DFT results

rigid-ion Morse (force field) run on O₃SiZn (space group No. 155), uniaxial [112̄0] strain of +1.5% finished: volume per atom = 9.0 A^3/atom [measured: unstrained O3SiZn (C2/c): volume = 11.05 Å³/atom (diffraction)]
PBE+D3 run on SrSnO3 (space group R-3), -1% uniaxial strain along [0001] finished: volume per atom = 15.2 A^3/atom [measured: unstrained SrSnO3 (Pnma): volume = 13.07 Å³/atom (diffraction)]
PET-OMAD-S (machine-learned potential) run on In2GaP2As (space group Imm2) finished: volume per atom = 24.4 A^3/atom
r2SCAN run on AgCoO₂ (space group No. 166), uniaxial [0001] strain of -0.75% finished: volume per atom = 10.8 A^3/atom
PBE run on L12 Fe3Pd (space group Pm-3m), no spin finished: volume per atom = 11.5 A^3/atom [measured: Fe3Pd (Pm-3m): volume = 13.91 Å³/atom (diffraction)]
PET-MAD-S 1.6 (machine-learned potential) run on SnSi4C5 (space group R3m), +0.75% biaxial strain in the (10-10) plane finished: volume per atom = 11.6 A^3/atom
PBEsol run on Al₆Co₂CuNiPt₂ (space group No. 25), uniaxial [001] strain of +1.6% finished: volume per atom = 12.8 A^3/atom
LDA run on SnNiPF (space group P4/mmm), at 8 GPa finished: volume per atom = 14.7 A^3/atom
PBE run on NiPdPt₂Si₄ (space group No. 6), uniaxial [001] strain of +2% finished: volume per atom = 14.6 A^3/atom
rev-vdW-DF2 run on w-BN (space group P63mc) finished: volume per atom = 5.9 A^3/atom [measured: BN (F-43m): volume = 5.91 Å³/atom (diffraction)]
MACE-MPA-0 (machine-learned potential) run on Ba₂O₆RuZr (space group No. 225), at a pressure of 1.5 GPa finished: volume per atom = 14.2 A^3/atom
PBEsol run on SnTi₆Zn (space group No. 187), biaxial ε∥ = +0.5%, (112̄0) plane finished: volume per atom = 16.6 A^3/atom
PBEsol run on CuCo2AlO4 (space group C2/m), +1.5% biaxial strain in the (001) plane finished: volume per atom = 10.0 A^3/atom
r2SCAN run on Cu₃O₄Ti (space group No. 10) finished: volume per atom = 11.5 A^3/atom
PBE run on Al₂PSb (space group No. 156) finished: volume per atom = 25.2 A^3/atom
PBEsol run on PVO4 (space group Cmmm) finished: volume per atom = 8.6 A^3/atom [measured: PVO4 (Cmcm): volume = 10.65 Å³/atom (diffraction)]
PBEsol run on MoPt (space group No. 221) finished: volume per atom = 15.5 A^3/atom
PET-MAD-S 1.6 (machine-learned potential) run on Zn5Se4Te (space group I-4m2) finished: volume per atom = 23.8 A^3/atom
r2SCAN+rVV10 run on GeHfO₈Ti₂ (space group No. 25), biaxial ε∥ = -1%, (001) plane finished: volume per atom = 10.8 A^3/atom
PBE+U run on Ca₂Fe₉O₁₇Sr₂ (space group No. 5) finished: volume per atom = 12.6 A^3/atom
PBEsol run on rutile-type IrO₂, biaxial ε∥ = -2.25%, (001) plane finished: volume per atom = 10.3 A^3/atom [measured: unstrained IrO2 (P42/mnm): volume = 10.68 Å³/atom (diffraction)]
PBE run on Heusler AuCuZn₂, uniaxial [111] strain of -2% finished: volume per atom = 14.5 A^3/atom [measured: unstrained AuCuZn2 (Fm-3m): volume = 14.38 Å³/atom (diffraction)]
LDA run on As3Sb (space group Pm) finished: volume per atom = 22.9 A^3/atom
PBEsol run on K₂O₂Pd (space group No. 71) finished: volume per atom = 16.9 A^3/atom
LDA run on rocksalt OZn finished: volume per atom = 9.4 A^3/atom [measured: OZn (P63mc): volume = 11.90 Å³/atom (298 K, diffraction)]
PBEsol run on α-BiF₃, relaxed from Fm-3m finished: volume per atom = 11.5 A^3/atom [measured: volume = 12.10 Å³/atom (295 K, diffraction)]
PBE+D3(BJ) run on GaInSeTe (space group No. 156) finished: volume per atom = 29.6 A^3/atom
PET-MAD-S 1.6 (machine-learned potential) run on TaWCN (space group R3m) finished: volume per atom = 10.8 A^3/atom
PBEsol run on CNTi₂ (space group No. 166), at a pressure of 2.5 GPa finished: volume per atom = 9.5 A^3/atom
MEAM (force field) run on NiPt (space group Pm-3m) finished: volume per atom = 12.8 A^3/atom
PBE+D3(BJ) run on Ga₃InSe₂Te₂ (space group No. 156), uniaxial [0001] strain of -1% finished: volume per atom = 28.1 A^3/atom
r2SCAN run on AgAu₄In₂Sn (space group No. 25) finished: volume per atom = 20.7 A^3/atom